{"compound": "AgAlSeS", "space_group": "P1", "method": "hybrid DFT (HSE06)", "calculated smallest direct band-gap energy E_g,dir [eV]": 2.85, "calculated electronic band gap E_g with SOC included [eV]": 2.81}
{"compound": "CaLa2SnO6", "space_group": "P21/c", "method": "hybrid DFT (HSE06)", "calculated smallest direct band-gap energy E_g,dir [eV]": 6.18}
{"compound": "Ba₂F₅LaS", "space_group": "#129", "method": "hybrid DFT (HSE06)", "calculated smallest direct band-gap energy E_g,dir [eV]": 3.00}
{"compound": "O₇Ta₂Ti", "space_group": "#15", "method": "hybrid DFT (HSE06)", "calculated smallest direct band-gap energy E_g,dir [eV]": 3.93}
{"compound": "zinc-blende InAs", "space_group": "F-43m", "method": "hybrid DFT (HSE06)", "calculated smallest direct band-gap energy E_g,dir [eV]": 0.35, "calculated electronic band gap E_g with SOC included [eV]": 0.22, "measured": "band gap = 0.36 eV, band gap = 0.36 eV (sphalerite, at Γ)"}
{"compound": "Cd2PCl", "space_group": "I-42d", "method": "HSE06+D3", "calculated smallest direct band-gap energy E_g,dir [eV]": 2.06, "calculated electronic band gap E_g with SOC included [eV]": 1.98, "D_calc [g/cc]": 4.50, "ΔE vs. competing phases [meV atom⁻¹]": 78}
{"compound": "HfPtSn", "space_group": "F-43m", "method": "hybrid DFT (HSE06)", "calculated smallest direct band-gap energy E_g,dir [eV]": 2.47, "calculated electronic band gap E_g with SOC included [eV]": 1.13}
{"compound": "O₄Rb₂Te", "space_group": "#12", "method": "hybrid DFT (HSE06)", "calculated smallest direct band-gap energy E_g,dir [eV]": 4.74, "calculated electronic band gap E_g with SOC included [eV]": 4.61}
{"compound": "Ir₂Mo₃O₁₂", "space_group": "#167", "method": "hybrid DFT (HSE06)", "calculated smallest direct band-gap energy E_g,dir [eV]": 2.72}
{"compound": "BiLiO₃", "space_group": "#56", "method": "hybrid DFT (HSE06)", "calculated smallest direct band-gap energy E_g,dir [eV]": 1.60, "measured": "band gap = 1.63 eV"}
{"compound": "AgH₂PS", "space_group": "#76", "method": "r²SCANh", "calculated smallest direct band-gap energy E_g,dir [eV]": 2.70, "D_calc [g/cc]": 3.16, "ΔE vs. competing phases [meV atom⁻¹]": 29}
{"compound": "Mo₆Se₈Th", "space_group": "#148", "method": "hybrid DFT (HSE06)", "calculated smallest direct band-gap energy E_g,dir [eV]": 1.37}
{"compound": "B₂BaO₄", "space_group": "#161", "method": "hybrid DFT (HSE06)", "calculated smallest direct band-gap energy E_g,dir [eV]": 6.78}
{"compound": "AgVMoO5(TeO3)", "space_group": "P21/c", "method": "DFT (r2SCAN)", "calculated smallest direct band-gap energy E_g,dir [eV]": 2.52}
{"compound": "BaLiP", "space_group": "#129", "method": "hybrid DFT (HSE06)", "calculated smallest direct band-gap energy E_g,dir [eV]": 0.84, "calculated electronic band gap E_g with SOC included [eV]": 0.78, "D_calc [g/cc]": 3.97, "ΔE vs. competing phases [meV atom⁻¹]": -40}
{"compound": "Ba₃Se₂SrTe₂", "space_group": "#166", "method": "hybrid DFT (HSE06)", "calculated smallest direct band-gap energy E_g,dir [eV]": 2.86, "calculated electronic band gap E_g with SOC included [eV]": 2.06}